{"compound": "monoclinic Hg3CdZn2S3Te3", "space_group": "Cm, no. 8", "method": "r²SCAN", "calculated density [g/cc]": 6.495, "avg. NN distance rNN [Å]": 2.500, "lattice parameter a [Å]": 7.482, "b [Å]": 12.97, "cell length c [Å]": 7.405, "conventional unit cell angle β [degrees]": 109.6}
{"compound": "Ga2NbSbO8", "space_group": "Cm", "system": "neutral Ga vacancy (site 2 of 2), 36-atom cell", "method": "LDA", "remark": "doubtful: the moment doesn't fit the electron count, so bands are partly filled on this k-mesh", "calculated widest gap in the density of states around EF [eV]": 2.458, "calculated HOMO-LUMO gap [eV]": 0.000}
{"compound": "orthorhombic ordered Sn0.5Si0.5O2", "space_group": "Pmmm, no. 47", "method": "LDA", "calculated band-gap energy [eV]": 1.79}
{"compound": "rhombohedral cesium oxide (Cs2O)", "space_group": "R-3m, no. 166", "system": "(11-20) face, 4.3 Å film", "method": "HSE06@PBE", "calculated direct band gap [eV]": 1.955, "experimental value": "bulk Cs2O (R-3m): smallest direct gap 2.2 eV (powder, 4.2 K, optical absorption)"}
{"compound": "orthorhombic ordered Hf0.5Ti0.5O2", "space_group": "Pmc2_1, no. 26", "method": "GGA-PBEsol", "bulk modulus [GPa]": 46, "experimental value": "Hf0.5Ti0.5O2 (columbite-type (alpha-PbO2), disordered cations, Pbcn): bulk modulus 147 GPa (ceramic, 300 K, high-pressure x-ray diffraction)"}
{"compound": "Heusler AlRu2Nb", "system": "Hg atom occupying an Al lattice site, 1 in 8", "method": "r²SCAN", "energy of substitution [eV]": 3.26}
{"compound": "InGaSTe", "space_group": "Pmn21", "system": "(100) surface, 6.1 Å film", "method": "GGA-PBEsol", "remark": "doubtful", "calculated band-gap energy [eV]": 0.30}
{"compound": "Zn2ZrTiO6", "space_group": "C2/m", "method": "GGA-PBE", "mean Zr–neighbor distance (6 nearest neighbors) [Å]": 2.106, "mean Ti–neighbor distance (6 nearest neighbors) [Å]": 2.006}
{"compound": "tetragonal GeSi2C2Sn", "space_group": "I-4m2, no. 119", "method": "GGA-PBE", "density of states within about 0.2 eV of the Fermi energy [states/eV per atom]": 0.151}
{"compound": "trigonal Ti3LiS6", "space_group": "P-3m1, no. 164", "system": "Hf atom occupying a Ti lattice site (site 2 of 2), 1 in 9", "method": "GGA-PBE", "remark": "doubtful: it includes the strain energy of another functional's geometry", "energy of substitution [eV]": -0.63}
{"compound": "Mn2NiO3", "space_group": "P-3m1", "system": "(10-10) surface, 8.0 Å film", "method": "GGA-PBE", "remark": "doubtful", "density of states within about 0.2 eV of the Fermi energy [states/eV per atom]": 0.529, "spin polarization P close to the Fermi level [%]": 10.82, "maximum local spin moment [μ_B]": 4.191}
{"compound": "fcc cobalt", "method": "GGA-PBE", "V/N [Å³ per atom]": 11.0, "experimental value": "volume 11.17 Å³/atom (diffraction)"}
{"compound": "trigonal Pb3Si2C3", "space_group": "P3m1, no. 156", "method": "r²SCAN", "remark": "doubtful: it includes the strain energy of another functional's geometry", "E_form [eV per atom]": 0.50}
{"compound": "tetragonal ReK2ICl5", "space_group": "I4mm, no. 107", "method": "RPBE", "magnetic moment [Bohr magnetons per atom]": 0.33}
{"compound": "InVC2", "space_group": "R3m", "system": "(11-20) surface, 5.1 Å film", "method": "GGA-PBEsol", "work function [eV]": 4.08}
{"compound": "trigonal CdPbSSe(11-20) surface", "space_group": "P3m1, no. 156", "system": "4.1 Å film", "method": "PET-MAD-S 1.6 (machine-learned potential)", "specific surface energy [J/m^2]": 0.31}